Computed values

MACE-MPA-0 (machine-learned potential) run on KTaO3 [Pm-3m], started as P4/mbm finished: enthalpy of formation = -2.82 eV per atom [experiment: formation enthalpy = -1408 kJ/mol, or -2.919 eV/atom (perovskite, powder, calorimetry)]
PBE run on trigonal AlGaNSb [P3m1] finished: enthalpy of formation = -0.32 eV per atom